Calculations on Ti<sub>2</sub>CuAs<sub>4</sub> (#115) with PBEsol yield an enthalpy of formation of -0.5 eV/atom. Calculations on ZrTaRu (#107) with LDA (remark: doubtful: it includes the strain energy of another functional's geometry) yield an enthalpy of formation of -0.3 eV/atom. Calculations on Ta3NbMo2 (P4/mmm) with r2SCAN yield an enthalpy of formation of -0.1 eV/atom. Calculations on SnGeO3 (R3m) with RPA@r2SCAN yield an enthalpy of formation of -1.4 eV/atom. With PBEsol+D3(BJ), we obtain for BeZnGe<sub>2</sub>As<sub>4</sub> (#121) (remark: doubtful: it includes the strain energy of another functional's geometry) an enthalpy of formation of -0.1 eV/atom. Calculations on Te<sub>2</sub>P<sub>2</sub>Se (#166) with PBEsol+D3 yield an enthalpy of formation of 0.1 eV/atom. Calculations on Ta<sub>2</sub>Cr<sub>3</sub>Mn (#166) with MACE-MPA-0 (machine-learned potential) yield an enthalpy of formation of -0.2 eV/atom. With PET-MAD-S 1.6 (machine-learned potential), we obtain for GeS<sub>2</sub> (#33) an enthalpy of formation of -0.4 eV/atom. Experimentally, GeS2 (P21/c) has a formation enthalpy of -125 kJ/mol (at 298 K, by fluorine bomb calorimetry). With SevenNet-0 (machine-learned potential), we obtain for ScIn3Bi2O4 (Amm2) an enthalpy of formation of -1.4 eV/atom. Calculations on Ga<sub>2</sub>Al<sub>4</sub>P<sub>3</sub>Sb<sub>3</sub> (#156) with rev-vdW-DF2 (remark: doubtful: it includes the strain energy of another functional's geometry) yield an enthalpy of formation of -0.2 eV/atom. Calculations on ordered PbGe<sub>0.75</sub>Sn<sub>0.25</sub> (#156) with vdW-DF2 yield an enthalpy of formation of 0.2 eV/atom. Calculations on Ti<sub>4</sub>NiGaC<sub>2</sub> (#187) with PBEsol yield an enthalpy of formation of -0.7 eV/atom. Calculations on InHf2Ti (P4/mmm) with r2SCAN yield an enthalpy of formation of -0.1 eV/atom. With PBEsol, we obtain for In3AlPSb3 (Amm2) an enthalpy of formation of -0.1 eV/atom. Calculations on Ba<sub>2</sub>CaS<sub>3</sub> (#164) with r2SCAN yield an enthalpy of formation of -2.4 eV/atom. With revTPSS, we obtain for SrCO3 (R3m) (remark: doubtful: it includes the strain energy of another functional's geometry) an enthalpy of formation of -2.3 eV/atom. Experimentally, SrCO3 (Pnma) has a formation enthalpy of -290 kcal/mol (298 K). With LDA, we obtain for Sc<sub>2</sub>CuAgSe<sub>4</sub> (#8) (remark: doubtful: it includes the strain energy of another functional's geometry) an enthalpy of formation of -1.1 eV/atom. With PBEsol+D3(BJ), we obtain for Cd4Hg2SSe5 (P3m1) (remark: doubtful: it includes the strain energy of another functional's geometry) an enthalpy of formation of -0.4 eV/atom. With r2SCAN+D3(BJ), we obtain for V<sub>2</sub>PtS<sub>4</sub>Se<sub>2</sub> (#12) an enthalpy of formation of -0.8 eV/atom. With RPA@r2SCAN, we obtain for W<sub>2</sub>GaP (#99) an enthalpy of formation of -0.1 eV/atom. With PBEsol, we obtain for Ti6Mn3Al2Tl (Cmmm) an enthalpy of formation of -0.3 eV/atom. With PBEsol+D3(BJ), we obtain for ordered HgSn<sub>0.5</sub>Si<sub>0.5</sub>As<sub>2</sub> (#82) an enthalpy of formation of 0.0 eV/atom. With r2SCAN+rVV10, we obtain for Ti<sub>3</sub>VC<sub>2</sub>Si<sub>2</sub> (#156) an enthalpy of formation of -0.8 eV/atom. Calculations on RbCs2As (Fm-3m) with LDA yield an enthalpy of formation of -0.5 eV/atom.